DFT results

## SrCu2Al3 (space group Cmcm)
DFT (r2SCAN) results
average volume per atom: 18 Å³/atom

## BaCo2B2 (space group I4/mmm)
DFT (r2SCAN) results
average volume per atom: 15 Å³/atom

## Y4BiSbSe2 (space group P2/m)
r2SCAN+rVV10 results
average volume per atom: 27 Å³/atom

## CeCr2Si2C (space group P4/mmm)
DFT (r2SCAN) results
average volume per atom: 14 Å³/atom
experiment: volume = 14.20 Å³/atom (diffraction)

## PbGdAgSe3 (space group P21/m)
r2SCAN+rVV10 results
average volume per atom: 26 Å³/atom

## KCa2MnCl8 (space group P2/m)
r2SCAN+U+rVV10 results
average volume per atom: 27 Å³/atom

## SrPd4GaSn2 (space group R-3m)
DFT (r2SCAN) results
average volume per atom: 20 Å³/atom

## Ru4PdAl5 (space group P4/mmm)
DFT (r2SCAN) results
average volume per atom: 13 Å³/atom

## Sc2O2S (space group P-3m1)
DFT (r2SCAN) results
average volume per atom: 14 Å³/atom
experiment: Sc2O2S (P63/mmc): volume = 13.43 Å³/atom (diffraction)

## La4InGa3 (space group R-3m)
DFT (r2SCAN) results
average volume per atom: 28 Å³/atom

## Au4InGeSb2 (space group Fmmm)
DFT (r2SCAN) results
average volume per atom: 22 Å³/atom

## NaTlRaO3 (space group C2/c)
DFT (r2SCAN) results
average volume per atom: 17 Å³/atom

## CdMn3Cl8 (space group R-3m)
r2SCAN+U+rVV10 results
average volume per atom: 23 Å³/atom

## Cs3SnPS7 (space group P-1)
r2SCAN+rVV10 results
average volume per atom: 31 Å³/atom

## Sr2Ni3Al9 (space group C2/c)
DFT (r2SCAN) results
average volume per atom: 17 Å³/atom

## Ba2MgZn4Ge3 (space group P-4m2)
DFT (r2SCAN) results
average volume per atom: 22 Å³/atom